First-principles data

Calculations on Au2In3Sb (space group R3m, no. 160) with PET-OMAD-S (machine-learned potential) yield a shear modulus (VRH average) of 7.11 GPa, an aggregate Young's modulus Y (VRH) of 20.65 GPa, a C11 of 81.90 GPa, a C12 of 68.46 GPa, a C13 of 64.49 GPa and a C33 of 79.65 GPa.
With SevenNet-l3i5 (machine-learned potential), we obtain for Al2TaNbO8 (space group Cm, no. 8) a shear modulus (VRH average) of 71.75 GPa, an aggregate Young's modulus Y (VRH) of 189.5 GPa, a Poisson's ratio (Hill) of 0.321, a longitudinal wave velocity of the polycrystalline aggregate of 7.244 km s⁻¹, a polycrystalline shear wave velocity of 3.720 km s⁻¹ and an elastic-constant Debye temperature TD of 539.4 K.
Experimentally, HgS (F-43m) has a C11 of 81.3 GPa (β, 300 K), a C12 of 62.2 GPa (cubic) and a C44 of 26.4 GPa (cubic). With CHGNet 0.3.0 (machine-learned potential), we obtain for beta-mercuric sulfide a shear modulus (VRH average) of 13.90 GPa, an aggregate Young's modulus Y (VRH) of 38.67 GPa, a C11 of 73.35 GPa, a C12 of 52.23 GPa, a C44 of 16.70 GPa and a Poisson's ratio (Hill) of 0.391.
Calculations on Al3PAs2 (space group Imm2, no. 44) with GFN1-xTB (tight binding) yield a shear modulus (VRH average) of 31.76 GPa, an aggregate Young's modulus Y (VRH) of 82.51 GPa, a Poisson's ratio (Hill) of 0.299, a HV (empirical estimate) of 4.796 GPa, a longitudinal wave velocity of the polycrystalline aggregate of 5.733 km s⁻¹ and a polycrystalline shear wave velocity of 3.070 km s⁻¹.
Calculations on Hf3Ge3N8 (space group R3, no. 146) with PET-MAD-S 1.6 (machine-learned potential) yield a shear modulus (VRH average) of 23.70 GPa, an aggregate Young's modulus Y (VRH) of 67.69 GPa, a C11 of 194.0 GPa, a C12 of 115.0 GPa, a C13 of 134.1 GPa and a C33 of 295.9 GPa.
With EAM (force field), we obtain for CuCoPtNi (space group Pmmm, no. 47) a shear modulus (VRH average) of 58.59 GPa and an aggregate Young's modulus Y (VRH) of 159.3 GPa.
Calculations on Rb2Na2PBr (space group P4mm, no. 99) with PET-MAD-S 1.6 (machine-learned potential) yield a shear modulus (VRH average) of 9.21 GPa, an aggregate Young's modulus Y (VRH) of 23.35 GPa, a C11 of 38.33 GPa, a C12 of 0.02 GPa, a C13 of 12.12 GPa and a C33 of 25.58 GPa.
With MACE-MPA-0 (machine-learned potential), we obtain for Ga3Al2Sb2As3 (space group R3m, no. 160) a shear modulus (VRH average) of 25.83 GPa, an aggregate Young's modulus Y (VRH) of 66.99 GPa, a C11 of 93.43 GPa, a C12 of 35.54 GPa, a C13 of 32.16 GPa and a C33 of 107.7 GPa.
With PET-OMat-S (machine-learned potential), we obtain for PdAu3 (space group Pm-3m) (on the lattice of NiAu3) a shear modulus (VRH average) of 35.91 GPa, an aggregate Young's modulus Y (VRH) of 101.8 GPa, a C11 of 228.5 GPa, a C12 of 192.5 GPa, a C44 of 56.85 GPa and a Poisson's ratio (Hill) of 0.417.
When AgGaSe2 (I-42d) is measured, the C11 is 80.1 GPa (inelastic neutron scattering), the C12 is 51.6 GPa (inelastic neutron scattering) and the C13 is 52.6 GPa (inelastic neutron scattering). With PBE+D3, we obtain for chalcopyrite AgGaSe2 (space group I-42d) a shear modulus (VRH average) of 16.32 GPa, an aggregate Young's modulus Y (VRH) of 44.69 GPa, a C11 of 75.31 GPa, a C12 of 49.45 GPa and a C13 of 50.28 GPa.
Calculations on Al2InGaS6 (space group R3, no. 146) with SevenNet-0+D3(BJ) (machine-learned potential) yield a shear modulus (VRH average) of 33.79 GPa, an aggregate Young's modulus Y (VRH) of 89.95 GPa, a C11 of 146.8 GPa, a C12 of 77.51 GPa, a C13 of 56.54 GPa and a C33 of 129.0 GPa.
Calculations on hexagonal yttrium disilicide with PET-MAD-S 1.6 (machine-learned potential) yield a shear modulus (VRH average) of 29.20 GPa, an aggregate Young's modulus Y (VRH) of 78.24 GPa, a C11 of 118.0 GPa, a C12 of 89.56 GPa, a C13 of 42.23 GPa and a C33 of 149.4 GPa.
With GGA-PBEsol, we obtain for Sc5AlN6 (space group P3m1) (on the lattice of Ga5AlN6) a shear modulus (VRH average) of 15.15 GPa, an aggregate Young's modulus Y (VRH) of 44.51 GPa, a C11 of 345.4 GPa, a C12 of 273.4 GPa and a C13 of 287.4 GPa.
Experiment gives WSe2 (P63/mmc) a Young's modulus of 258.6 GPa (monolayer). With GFN1-xTB (tight binding), we obtain for 2H-WSe2 (space group P63/mmc) a shear modulus (VRH average) of 40.08 GPa, an aggregate Young's modulus Y (VRH) of 96.75 GPa, a C11 of 183.2 GPa, a C12 of 24.10 GPa and a C13 of 11.90 GPa.
Measurements on Ti5CN4 (alloy, Fm-3m) find a Young's modulus of 451 GPa (298 K, sound velocity) and a Poisson's ratio of 0.212 (298 K, sound velocity). With MACE-MPA-0 (machine-learned potential), we obtain for Ti5CN4 (space group C2/m, no. 12) a shear modulus (VRH average) of 188.2 GPa, an aggregate Young's modulus Y (VRH) of 456.6 GPa, a Poisson's ratio (Hill) of 0.213, a longitudinal wave velocity of the polycrystalline aggregate of 9.862 km s⁻¹, a polycrystalline shear wave velocity of 5.957 km s⁻¹ and an elastic-constant Debye temperature TD of 921.8 K.
Calculations on PdPt (space group P4/mmm) (on the lattice of NiPt) with EAM (force field) yield a shear modulus (VRH average) of 82.14 GPa, an aggregate Young's modulus Y (VRH) of 232.6 GPa, a C11 of 597.2 GPa, a C12 of 357.6 GPa, a C13 of 442.6 GPa and a C33 of 473.1 GPa.
With LDA, we obtain for NaCuS (space group P4/nmm, no. 129) (in the NaCuSe lattice) a shear modulus (VRH average) of 18.26 GPa, an aggregate Young's modulus Y (VRH) of 44.13 GPa, a C11 of 74.11 GPa, a C12 of 7.08 GPa, a C13 of 13.99 GPa and a C33 of 27.75 GPa.
With MACE-MPA-0 (machine-learned potential), we obtain for ScInTiSiO7 (space group P1, no. 1) a shear modulus (VRH average) of 51.99 GPa, an aggregate Young's modulus Y (VRH) of 137.7 GPa, a Poisson's ratio (Hill) of 0.324, a longitudinal wave velocity of the polycrystalline aggregate of 7.037 km s⁻¹, a polycrystalline shear wave velocity of 3.588 km s⁻¹ and an elastic-constant Debye temperature TD of 509.1 K.
With r2SCAN+rVV10, we obtain for YSc2AlN4 (space group P2/m, no. 10) a shear modulus (VRH average) of 140.1 GPa, an aggregate Young's modulus Y (VRH) of 342.2 GPa, a Poisson's ratio (Hill) of 0.221, a longitudinal wave velocity of the polycrystalline aggregate of 9.122 km s⁻¹ and a polycrystalline shear wave velocity of 5.457 km s⁻¹.
Calculations on Mg4S3Te (space group P3m1, no. 156) with PET-MAD-S 1.6 (machine-learned potential) yield a shear modulus (VRH average) of 18.60 GPa, an aggregate Young's modulus Y (VRH) of 49.69 GPa, a C11 of 77.43 GPa, a C12 of 39.98 GPa, a C13 of 36.21 GPa and a C33 of 75.23 GPa.
Calculations on Ga4SbAs3 (space group P-43m) (on the lattice of In4SbAs3) with PET-MAD-S 1.6 (machine-learned potential) yield a shear modulus (VRH average) of 28.00 GPa, an aggregate Young's modulus Y (VRH) of 60.60 GPa, a C11 of 55.84 GPa, a C12 of 8.33 GPa, a C44 of 31.25 GPa and a Poisson's ratio (Hill) of 0.082.
With MACE-MPA-0+D3(BJ) (machine-learned potential), we obtain for ZrSSe (space group P3m1, no. 156) a shear modulus (VRH average) of 22.57 GPa, an aggregate Young's modulus Y (VRH) of 55.81 GPa, a C11 of 126.8 GPa, a C12 of 22.86 GPa, a C13 of 8.16 GPa and a C33 of 39.27 GPa.
Calculations on PbAl2ZrO6 (space group P-3m1) with SevenNet-l3i5 (machine-learned potential) yield a shear modulus (VRH average) of 49.10 GPa, an aggregate Young's modulus Y (VRH) of 132.2 GPa, a C11 of 168.5 GPa, a C12 of 108.1 GPa, a C13 of 125.4 GPa and a C33 of 284.5 GPa.
Calculations on Cd2SeTe (space group R3m, no. 160) with BLYP yield a shear modulus (VRH average) of 12.90 GPa, an aggregate Young's modulus Y (VRH) of 34.50 GPa, a relative total energy (P3m1 phase taken as zero) of -4.25 meV/atom, a Poisson's ratio (Hill) of 0.338, a longitudinal wave velocity of the polycrystalline aggregate of 3.209 km s⁻¹ and a polycrystalline shear wave velocity of 1.589 km s⁻¹.